- FeCdSi2 (Pmn21), at 6 GPa: PBEsol electronic density of states near the Fermi level (within about 0.2 eV) 0.535 states/eV per atom
- Cd5HgSe5Te (P3m1): WC (remark: doubtful: it includes the strain energy of another functional's geometry) formation enthalpy -0.5 eV atom⁻¹
- zirconium(IV) nitride (I-43d): PBEsol formation enthalpy -1.5 eV atom⁻¹
- bismuth (Im-3m): PBE mean atomic volume 32 Å3/atom; vs lab value: Bi (R-3m): volume = 35.39 Å³/atom (diffraction)
- Eu5NiSn3 (P6_3/mcm): PBE+U formation enthalpy -0.4 eV atom⁻¹
- Ga5AlN6 (P31m), under uniaxial strain of +1% in the [11-20] direction: PBE hole eff. mass (directional harmonic avg.) 0.451 m_0, strain energy 0.988 meV/atom, uniaxial tensile stress (negative in compression) 2.822 GPa
- YMnSe3 (P6_3/mmc): PBEsol (remark: doubtful) electronic density of states near the Fermi level (within about 0.2 eV) 0.224 states/eV per atom, electron spin polarization in an energy window around E_F 81.64 %
- Na3As-type sodium antimonide: PET-OMAD-S (machine-learned potential) lowest zone-center optical phonon frequency (negative if imaginary) 45.59 cm⁻¹
- inverse Heusler Mn2CoAl, biaxially strained by +2.4% in the (001) plane: MACE-MPA-0 (machine-learned potential) lowest zone-center optical phonon frequency (negative if imaginary) 160.6 cm⁻¹
- LiCaN (Pnma): PBEsol mean atomic volume 14 Å3/atom
- Ta3WC4 (C2/c): r2SCAN ρ 14.66 g/cm³, average nearest-neighbour interatomic distance 2.196 Å, a-axis length 10.86 Å, b 6.306 Å, lattice parameter c 5.434 Å, conventional-cell β 109.4 °
- InGa3O6 (R-3), R-3 ordered phase, 12% dissimilar pairs: r2SCAN mean atomic volume 10 Å3/atom
- HfTaCo6Al4 (Pmm2): PBE net magnetic moment μ 0.2 μ_B/atom
- Pb2ZrNbO6 (P4/mmm): LDA ρ 8.592 g/cm³, average nearest-neighbour interatomic distance 2.183 Å, a-axis length 4.063 Å, lattice parameter c 8.132 Å, Nb-site bond length averaged over the 6 nearest neighbours 2.015 Å
- dipotassium tungstate (C2/m): r2SCAN mean atomic volume 18 Å3/atom; vs lab value: volume = 18.36 Å³/atom (diffraction)
- Sc2BiFeO6 (Cm): PBEsol shortest Sc–neighbor distance in the first coordination shell 1.946 Å, distance from scandium to the furthest atom in its first coordination sphere 2.095 Å
- Ge2SeTe (Pmn2_1), shear strain of +2.25% between the [001] and [010] directions: r2SCAN theoretical band gap E_g 0.5 eV
- W2C (P-31m), +2.4% biaxial strain in the (10-10) plane: PET-OMat-S (machine-learned potential) mean atomic volume 13 Å3/atom
- Al4NPAs2 (P-42m), at 2 GPa: SevenNet-0 (machine-learned potential) mean atomic volume 18 Å3/atom
- Ti5NbN6 (C2/m), biaxially strained by +3% in the (001) plane: CHGNet 0.3.0 (machine-learned potential) strain energy 15.96 meV/atom, direction-averaged in-plane stress σ_ip (positive for tension) 8.420 GPa
- strontium selenide (Fm-3m), using the SrTe cell parameters: HSE06@PBE theoretical direct gap E_g,dir 2.921 eV; vs lab value: unstrained SrSe (NaCl type, Fm-3m): smallest direct gap = 4.47 eV (single crystal, 2 K, direct gap at X point)
- InGaSSe (R3m), biaxially strained by +0.8% in the (0001) plane: HSE06@PBE theoretical band gap E_g 1.1 eV
- SnSi3 (R3m), biaxially strained by -1.5% in the (0001) plane: PBEsol mean atomic volume 23 Å3/atom
- Hf2Ta3NbC6 (Cm): MACE-MPA-0 (machine-learned potential) mean atomic volume 12 Å3/atom
- Ti3ReS4Se4 (P-6m2), using the Mo3ReS4Se4 cell parameters: PBE+D3(BJ) net magnetic moment μ 0.0 μ_B/atom
- trigonal potassium hexafluorogermanate, under uniaxial strain of -0.75% in the [0001] direction: PBEsol mean transverse strain ε_trans 0.134 %
- Bi3V3N8 (Pm), +1.2% uniaxial strain along [100]: PBE electron band mass 0.74 m_0
- WC-type molybdenum mononitride (P-6m2), biaxially strained by +1.6% in the (0001) plane: PBEsol (remark: without LO-TO splitting) highest-frequency Γ mode without LO–TO splitting 497 cm⁻¹
- WMoSSe3 (P3m1), biaxially strained by -3% in the (0001) plane: PBE+D3(BJ) hole eff. mass (directional harmonic avg.) 1.342 m_0, strain energy 28.20 meV/atom, direction-averaged in-plane stress σ_ip (positive for tension) -8.157 GPa
- YSc2Al3N6 (C2): PET-OMat-S (machine-learned potential) lowest zone-center optical phonon frequency (negative if imaginary) -51.69 cm⁻¹
- CoNiPCl (P3m1): PBE average v_F 2.999 10⁵ m/s, maximum site-projected spin moment 1.867 μ_B
- BiSbTe (P3m1), under uniaxial strain of +4.5% in the [1-100] direction: PBEsol (remark: doubtful) strain energy 8.401 meV/atom